Task: estimate the PBEsol result for a (11-20)-oriented surface of TiIn2MgN4 (space group No. 187) (8.8-Å-thick slab).
Answer: E_surf 1.4 J/m2

Q: What does HSE06 give for a film, in (110) orientation, of zinc(II) selenide (thickness ≈ 8 Å, S substituted for the outermost Se)?
A: The electron affinity is 3.4 eV.

Q: What does PBE give for a (100)-oriented surface of IrAgCo (space group No. 44) (5.4-Å-thick slab) (remark: doubtful)?
A: The degree of spin polarisation around E_F is -59.87 %.

Q: What does PBEsol give for a neutral nitrogen monovacancy in chromium mononitride (space group No. 139) (supercell of 32 atoms, under chromium-rich conditions)?
A: The formation energy is 0.1 eV.

Task: estimate the HSE06 result for SnHfS2Se2 (space group No. 10).
Answer: calculated band gap 0.2 eV

As measured, bulk Tc (P63/mmc) has a band gap of 0 eV (a metal, no gap).
Q: What does r2SCAN give for the (10-10) surface of hcp Tc (space group P63/mmc) (4.7 Å film)?
A: The calculated band gap is 0.0 eV.

When GeCrTe3 (R-3) is measured, the ordered moment is 3 μB (layered van der Waals crystal, ferromagnetic, single crystal, for Cr, 10 K, magnetization).
Task: estimate the r2SCAN+rVV10 result for GeCrTe3 (space group No. 148).
Answer: max. atomic spin moment m_s 3.262 μB

Task: estimate the PBEsol result for the (11-20) surface of NaSnS2 (space group R-3m) (7.7 Å film).
Answer: nearest-neighbor distance averaged over all atoms 2.584 Å, slab thickness between the outermost nuclei 5.804 Å and shortest interatomic contact 2.433 Å

Q: What does r2SCAN give for a (111)-oriented surface of vacancy-ordered double perovskite cesium tin(IV) bromide (space group No. 225) (18.7-Å-thick slab)?
A: The IP is 6.5 eV.

Task: estimate the PBEsol result for a (11-20)-oriented surface of Cr2NCl (space group No. 156) (6.3-Å-thick slab).
Answer: work function 4.6 eV

Q: What does LDA give for NbTa5C3 (space group No. 8)?
A: The DOS within ~0.4 eV of E_F is 0.327 states/eV per atom.

Measurements on undoped CdGa2Se4 (I-4) find a band gap of 2.43 eV (single crystal, photoelectric measurements).
Q: What does r2SCAN give for Bi substituting for Cd in defect chalcopyrite CdGa2Se4 (space group I-4) (1 in 5)?
A: The calculated largest gap near E_F is 1.514 eV and the calculated gap between the highest occupied and lowest unoccupied levels is 0.065 eV.

Experiment gives PbCrO4 (P21/c) a volume of 14.62 Å³/atom (diffraction).
Q: What does PBEsol give for lead chromate (space group No. 65)?
A: The average volume per atom is 12 Å³/atom.

Task: estimate the PBEsol result for a (001)-oriented surface of rock-salt hafnium mononitride (space group No. 225) (4.5-Å-thick slab).
Answer: E_surf 1.8 J/m2

When TiO2 (rutile, P42/mnm) is measured, the mean surface energy is 2.2 J/m² (calorimetry).
Q: What does rigid-ion Morse (force field) give for a (001)-oriented surface of titania(B) (12.5-Å-thick slab)?
A: The E_surf is 0.7 J/m2.

As measured, KI (Fm-3m) has an ionisation energy of 7.19 eV (photoelectric threshold).
Task: estimate the PBE result for a (110)-oriented surface of CsCl-type potassium iodide (12.3-Å-thick slab).
Answer: IP 5.0 eV

Task: estimate the PBEsol result for a neutral tin-on-titanium antisite defect in SnTiS3Se (space group No. 156) (supercell size: 24 atoms, reference: pure elements) (remark: doubtful: it includes the strain energy of another functional's geometry).
Answer: formation energy 2.9 eV

Q: What does LDA give for a (0001)-oriented surface of β-silicon nitride (7.3-Å-thick slab)?
A: The IP is 5.9 eV.

Task: estimate the PBE result for a (0001)-oriented surface of rhombohedral antimony (space group No. 166) (18.4-Å-thick slab).
Answer: DOS within ~0.2 eV of E_F 0.113 states/eV per atom

Q: What does PBEsol give for an iron dopant on a gallium site (next to 2 P and 2 Sb) in AlGa2P2Sb (space group No. 44) (1-in-10 doping, with -2.25% equibiaxial strain parallel to (001), a {001} plane of the underlying tetragonal lattice)?
A: The ΔE_sub is 1.3 eV.

Q: What does PBE give for Al4ZnAg2Pd (space group No. 38)?
A: The calculated band gap is 0.0 eV.

Q: What does PBEsol give for a (110)-oriented surface of ordered Mg0.75Zn0.25O (space group No. 123) (8.5-Å-thick slab)?
A: The electron affinity is 2.4 eV.

Task: estimate the PBEsol result for Fe substituting for Pt in Cs2PtH6 (space group Fm-3m) (1 in 4).
Answer: ΔE_sub 3.4 eV

Measurements on SiC (phase not stated) find a formation enthalpy of -65.3 kJ/mol (298 K).
Task: estimate the LDA result for silicon carbide (space group No. 45).
Answer: heat of formation 0.4 eV per atom

Task: estimate the PBE+D3(BJ) result for a neutral tin monovacancy in α-stannous oxide (-0.75% biaxial strain in the (001) plane, 32-atom supercell).
Answer: mean radial displacement of the defect's first coordination shell (positive outward) 0.182 Å and largest displacement magnitude among host-lattice atoms 0.182 Å

Q: What does r2SCAN give for a (100)-oriented surface of ordered Ge0.5Si0.5O2 (space group No. 65) (15.3-Å-thick slab)?
A: The E_surf is 1.4 J/m2.

Task: estimate the PBE result for the (100) surface of Pt2GeSi (space group Pmn21) (5.4 Å film) (remark: doubtful: it includes the strain energy of another functional's geometry).
Answer: E_surf 1.2 J/m2

Task: estimate the PET-OMat-S (machine-learned potential) result for a (100)-oriented surface of C11b AlCr2 (4.4-Å-thick slab).
Answer: E_surf 2.6 J/m2

Q: What does LAK give for Al6P4SbAs (space group No. 8) (remark: doubtful)?
A: The hole effective mass m_h* harmonically averaged over directions is 0.476 mₑ.

Q: What does RPBE give for a (11-20)-oriented surface of TaLaMg2O6 (space group No. 148) (11.1-Å-thick slab) (remark: doubtful: it includes the strain energy of another functional's geometry)?
A: The E_surf is 0.6 J/m2.

Task: estimate the PBEsol result for the (110) surface of zinc-blende SiGe (space group F-43m) (15.7 Å film, hydrogen-capped).
Answer: electron affinity 3.6 eV

Q: What does BLYP give for a film, in (10-10) orientation, of molybdenum phosphide (thickness ≈ 14 Å, As substituted for the outermost P)?
A: The DOS within ~0.2 eV of E_F is 0.516 states/eV per atom.